PBEsol predicts that rhombohedral HfN2NbZr (#160) has a ρ(300 K) of 23.2 μΩ-cm. PET-OMat-S (machine-learned potential) gives orthorhombic As3CoNi3Pd2 (#38) a volume of 13.4 Å³/atom. PBEsol gives monoclinic AgGaSTe (#9) a bulk modulus B0 of 58 GPa. WC predicts that tetragonal HgZr5 (#123) (in the Zr5Zn lattice) has a calculated band gap of 0.00 eV. WC gives orthorhombic O2Sn (#40) a calculated minimum direct energy gap of 2.501 eV. As measured, O2Sn (P42/mnm) has a band gap of 3.6 eV (bulk). LDA gives MgPd2Cu (Fm-3m) an elastic modulus C44 of 96.21 GPa, a polycrystalline Poisson's ratio ν (Hill average) of 0.335, a longitudinal acoustic velocity (polycrystalline average) of 5.062 km/s, a transverse sound velocity vt of the polycrystalline aggregate of 2.522 km/s and a Debye temperature (elastic) of 353.1 K. WC predicts that orthorhombic AuInNiPd (#47) (-3% isotropic strain within the (001) plane) has a calculated band gap of 0.00 eV. PET-OMAD-S (machine-learned potential) gives tetragonal Cd3MgTe4 (#115) a bulk modulus B0 of 39 GPa. MACE-MPA-0 (machine-learned potential) gives orthorhombic CuLa6Ni3 (#38) (remark: doubtful: the cell and its end members may not have kept one structure) a mixing energy relative to La3Cu2 and La3Ni2 in the I4/mmm structure of 3.757 meV atom⁻¹. SCAN+rVV10 predicts that tetragonal MnS (#119) has a volume of 21.0 Å³/atom. In experiments on MnS (F-43m), the volume is 21.95 Å³/atom (diffraction). HSE12+SOC predicts that CdHg3Se2STe (Cm) has a volume of 29.4 Å³/atom. HSE12 gives tetragonal RhTa (#123) (remark: without LO-TO splitting) a highest Γ-point phonon frequency of 199 cm^-1. LDA gives 2H-NbSe2 (+4.5% isotropic strain within the (0001) plane) a calculated band gap of 0.00 eV. In the lab, unstrained NbSe2 (P63/mmc) shows a band gap of 0 eV (a metal, no gap). LDA predicts that Ag3TaSSe3 (R3m) (remark: without LO-TO splitting) has a highest Γ-point phonon frequency of 381 cm^-1. PBEsol predicts that Y4Fe4B3C (I4mm) (remark: doubtful: it relaxed to a cell whose proportions differ from the given one's by over 8%) has a mixing energy relative to YFeB and YFeC in the P4/nmm structure of -3.210 meV atom⁻¹, a polycrystalline Poisson's ratio ν (Hill average) of 0.232, a longitudinal acoustic velocity (polycrystalline average) of 4.954 km/s, a transverse sound velocity vt of the polycrystalline aggregate of 2.925 km/s and a Debye temperature (elastic) of 389.0 K. PBEsol gives tetragonal H5IrSr2 (#107) a formation enthalpy of -0.65 eV per atom. HSE06 predicts that SrRu2Ga3 (P6/mmm) has a calculated band gap of 0.00 eV. PBEsol predicts that alpha-MgO4S has a formation enthalpy of -2.02 eV per atom. Measurements on it find a formation enthalpy of -1284.9 kJ/mol, or -2.2195 eV/atom (298 K). LDA gives ZnGe (C2/m) a density of electronic states g(E) within roughly 0.2 eV on either side of the Fermi level of 0.210 states/eV per atom, an average vF of 9.591 10⁵ m/s, a ħω_p (directional average) of 5.843 eV and a ρ0λ averaged over transport directions of 16.20 10⁻¹⁶ Ω m². HSE03+SOC gives Ba2Pt2SnSbGe4 (Amm2) a density of electronic states g(E) within roughly 0.2 eV on either side of the Fermi level of 0.301 states/eV per atom. r2SCAN predicts that tetragonal AsCuMn (#129) (-3% isotropic strain within the (001) plane) (remark: not the ground state; doubtful: it relaxed to a cell whose proportions differ from the given one's by over 8%) has a lowest Γ-point phonon frequency excluding acoustic modes (imaginary reported as negative) of 65.78 cm^-1. HSE06 predicts that trigonal HgS6Te2Zn7 (#156) has a calculated band gap of 0.94 eV. HLE17 gives monoclinic MoNbS6W (#8) a calculated band gap of 0.00 eV. r2SCAN gives rhombohedral Bi2HfO6Sr (#146) (under 3 GPa) a volume of 15.1 Å³/atom.